Computed values

With GGA-PBEsol, we obtain for tetragonal ordered Ge0.25Si0.75 in P-4m2 a calculated smallest direct gap of 0.517 eV.
Calculations on Mg3Sc2Rh in P4/mmm with MACE-MPA-0 (machine-learned potential) (remark: without LO-TO splitting) yield a highest zone-center phonon frequency of 214 cm⁻¹.
Calculations on trigonal Ga3Al2BAs6 in P3m1 (under biaxial strain of +1.6% in the (0001) plane) with GGA-PBEsol (remark: doubtful: the gap is so narrow that the bands may be crossed or inverted) yield a calculated band gap of 0.05 eV.
Calculations on RbNa2P in Pmmn with HSE06 yield a lowest optical phonon at the zone centre (negative if imaginary) of 51.39 cm⁻¹.
With RS-DDH, we obtain for trigonal AlB7N8 in P3m1 (under biaxial strain of -1% in the (0001) plane) a calculated smallest direct gap of 6.265 eV.
Calculations on rhombohedral zinc silicon nitride in R3m with HSE06 yield a calculated smallest direct gap of 2.027 eV.
With GGA-PBEsol, we obtain for Nb2CN in Amm2 a resistivity at 300 K of 56.5 μΩ cm.
Calculations on monoclinic Li2CdSnTe3Se in Cm with HSE06 yield a highest zone-centre vibration of the computed cell of 341.3 cm⁻¹ and an energy of mixing from Li2CdSnTe4 and Li2CdSnSe4 in the I-42m structure of 4.654 meV/atom.
Calculations on orthorhombic HZnOF in Pnma ([100]–[010] shear strain: +4.5%) with HSE06 yield a mean distance to the nearest neighbour of 1.457 Å, a shortest distance from F to its first shell of neighbours of 1.878 Å and a longest distance from F to its first shell of neighbours of 1.878 Å.
With PET-OMat-S (machine-learned potential), we obtain for rhombohedral CdAl4As4Te in R3m a bulk modulus of 59 GPa.
Calculations on tetragonal mercury indium selenide in P-42m with B1WC yield a volume of 28.1 Å³ per atom. When HgIn2Se4 (I-4) is measured, the volume is 28.00 Å³/atom (diffraction).
With HSE06, we obtain for NbVO5 in Ama2 a shear modulus (Hill average) of 10.16 GPa, a Young's modulus (Hill average) of 28.91 GPa, a highest zone-centre vibration of the computed cell of 1080 cm⁻¹, an energy of mixing from V2O5 and Nb2O5 in the Cc structure of -30.69 meV/atom, a Poisson's ratio (Hill average) of 0.422 and a longitudinal speed of sound in a polycrystal of 5.348 km/s.
Calculations on trigonal Ga5AlP5As in P3m1 with r2SCAN+rVV10 yield a calculated band gap of 1.60 eV.
Calculations on ZrTa2Rh9 in P-3m1 (-2% uniaxial strain along [11-20]) with r2SCAN+SOC yield a density of states within about 0.4 eV of the Fermi level of 0.628 states/eV per atom.
With TASK, we obtain for tetragonal Rb2SrSnS4 in I-42m a mean electron effective mass of 0.99 electron masses.
With r²SCAN, we obtain for tetragonal SrCuBr4 in I4/mcm a density of 4.384 g/cm³, a mean distance to the nearest neighbour of 2.561 Å, a lattice constant a of 7.302 Å, a lattice constant c of 13.38 Å and a mean distance from the Br site to its first shell of neighbours of 2.439 Å.
Calculations on hexagonal ordered Mg0.5Zn0.5O in P63mc (at a pressure of 3 GPa) with GGA-PBEsol yield a volume of 11.6 Å³ per atom.
With HSE06, we obtain for tetragonal Hf2NbAg in P4/mmm a formation energy of 0.03 eV per atom.
Calculations on tetragonal Zr2CO in P4/mmm with HSE06 yield a volume of 12.3 Å³ per atom.
With r²SCAN, we obtain for rhombohedral ordered ZrS1.75Te0.25 in R3m (in the unit cell of Sn4S7Te) a mean distance to the nearest neighbour of 2.597 Å and a mean distance from the Zr site to its 6 nearest neighbours of 2.617 Å.
Calculations on rock salt lead selenide in Fm-3m with MACE-MPA-0 (machine-learned potential) yield a volume of 30.2 Å³ per atom. When PbSe (Fm-3m) is measured, the volume is 28.45 Å³/atom (120 K, diffraction).
Calculations on monoclinic ordered Ga0.2Al0.8As in Cm with PET-MAD-S 1.6 (machine-learned potential) (remark: without LO-TO splitting) yield a highest zone-center phonon frequency of 371 cm⁻¹.
With r²SCAN, we obtain for monoclinic ordered Ga0.25In0.75As in P2/m a lattice constant a of 6.693 Å, a lattice constant b of 3.911 Å, a lattice constant c of 6.805 Å, a density of 6.655 g/cm³, a mean distance to the nearest neighbour of 2.759 Å and a β of the conventional cell of 90.53 °.
With HSE06, we obtain for orthorhombic HfV2TaC4 in Pmm2 a calculated band gap of 0.00 eV.